Computed values

DFT (r2SCAN) run on NiP2 (Pnma) finished: energy of formation = -0.4 eV per atom [experiment: NiP2 (C2/c): formation enthalpy -40 kcal/mol (298 K)]
DFT (r2SCAN) run on VRhSi (Pnma), no spin finished: energy of formation = -0.7 eV per atom
DFT (PBEsol) run on BaC6 (P6/mmm) finished: energy of formation = -0.2 eV per atom
r2SCAN+rVV10 run on Bi2CuLa (P4/nmm) finished: energy of formation = -0.7 eV per atom
DFT (r2SCAN) run on L12 Al3Ti finished: energy of formation = -0.4 eV per atom [experiment: Al3Ti (I4/mmm): formation enthalpy -34 kcal/mol]
DFT (r2SCAN) run on BaCuSbSe3 (Ama2) finished: energy of formation = -1.0 eV per atom
DFT (r2SCAN) run on LiDySiO4 (Pnma) finished: energy of formation = -3.3 eV per atom
DFT (r2SCAN) run on CuAl2-type NiZr2 finished: energy of formation = -0.3 eV per atom [experiment: formation enthalpy -93.61 kJ/mol (298 K, direct synthesis calorimetry)]
DFT (r2SCAN) run on Mo2Os (Cmcm) finished: energy of formation = 0.2 eV per atom
r2SCAN+rVV10 run on AgScCr2O8·2H2O (P-1) finished: energy of formation = -1.7 eV per atom
DFT (r2SCAN) run on B4GaTa3 (Pmmm) finished: energy of formation = -0.6 eV per atom
DFT (r2SCAN) run on filled β-cristobalite-type CsTaN2 (Fd-3m) finished: energy of formation = -1.1 eV per atom